Simulation summary

CuFeO2 in P41212 by r2SCAN+U → highest magnetic moment on any atom 3.70 Bohr magnetons, spontaneous magnetization 0.00 T, energy gain of the FM state over the most stable alternative spin configuration -232 meV per magnetic atom; vs experiment: CuFeO2 (delafossite, rhombohedral, R-3m): saturation moment per atom = 1.25 μB (powder, in a saturating field, 8 K, pulsed-field magnetization); CuFeO2 (R-3m): ordered moment = 4.4 μB (for Fe, by neutron diffraction)
CoFe3In3SnO12 in P63mc by hybrid DFT (HSE06) → calculated Eg 2.7 eV
Ag2S in Cmcm, (130) surface by DFT (r2SCAN) → surface energy γ 0.4 J m⁻²
InTlO3 in #148 by DFT (r2SCAN) → G 48 GPa, modulus of elasticity 131 GPa
Ga4NiCo2 in #139 by DFT (r2SCAN) → highest magnetic moment on any atom 0.78 Bohr magnetons, spontaneous magnetization 0.00 T, abs((N_↑ − N_↓)/(N_↑ + N_↓)) at EF 0.00 %, energy gain of the FM state over the most stable alternative spin configuration -15 meV per magnetic atom
NiCuYS4 in #8 by r2SCAN+rVV10 → atomic volume 19 Å³/atom
TiP2S6 in #43 by DFT (r2SCAN) → atomic volume 26 Å³/atom; vs experiment: volume = 24.13 Å³/atom (diffraction)
La2CuTiO6 in P2/c by hybrid DFT (HSE06) → atomic volume 13 Å³/atom
OsInO4 in #13 by DFT (r2SCAN) (remark: not an altermagnet) → degree of spin polarisation of a current flowing in the best direction 0.00 %, largest altermagnetic splitting between spin-up and spin-down bands 0.00 eV, average altermagnetic spin splitting 0.000 eV
Cu15Ga2Sb3 in P3, no spin by r2SCAN+rVV10 → atomic volume 16 Å³/atom
SnAuMnNbSi in #6 by DFT (r2SCAN) → atomic volume 18 Å³/atom
lithium nitridoferrate(III) in #64 by DFT (r2SCAN) → calculated density 3.18 g/cm^3, decomposition energy ΔEd (compound minus competing phases) 11 meV per atom, E_coh 3.72 eV per atom